DFT results

Crystal, Symmetry, Case, Method, Theoretical Eg (direct) [eV], measured
Bi2 S2 Te1, No. 166, "nanosheet, 1 layer", r2SCAN+D3(BJ), 1.692, -
Li2 O1(001) slab, No. 136, 12.2 Å film, DFT (LDA), 3.259, -
Cl2 O2 W1, No. 9, "nanosheet, 3 layers", hybrid DFT (HSE06), 3.255, bulk Cl2 O2 W1 (Cc): band gap = 2.8 eV (UV-vis diffuse reflectance)
Mg2CdZnSe4, P3m1, "(11-20) surface, 6.3 Å film", hybrid DFT (HSE06), 3.184, -
Ba2 Li3 N4 Ta1(001) slab, No. 15, 4.8 Å film, GW (G₀W₀@PBEsol), 2.485, -
Ag1 La1 Se1 Te1(112̄0) slab, No. 166, 7.1 Å film, DFT (LDA), 1.308, -
In2 Te3(0001) slab, No. 167, 6.7 Å film, hybrid DFT (HSE06), 0.827, bulk In2 Te3 (F-43m): smallest direct gap = 1.14 eV (298 K)
InAl3Sb4, R3m, -, hybrid DFT (HSE06), 1.460, -
Cl3 Tl1 Zn1(001) slab, No. 12, 19.4 Å film, DFT-PBEsol, 3.960, -
Rb2AgNbS4, -, "(010) film, about 14 Å thick", DFT (r2SCAN), 1.875, -
AuGaSe2, I-42m, "(101) surface, 15.4 Å film", hybrid DFT (HSE06), 2.334, -
La2PbI2, P-3m1, "sheet, 1 layer", HLE17, 0.599, -
ZrNH, F-43m, "(110) surface, 7.0 Å film", HISS, 3.033, -
MgSnGe2O6, R3, "sheet, 2 layers", hybrid DFT (HSE06), 4.503, -
Br4 I2 Rb2 Te1(101) slab, No. 87, 12.7 Å film, hybrid DFT (HSE06), 2.677, -
Cu2 S3 Si1, No. 44, -, r2SCAN+D4, 0.464, Cu2 S3 Si1 (Cc): band gap = 2.56 eV (powder)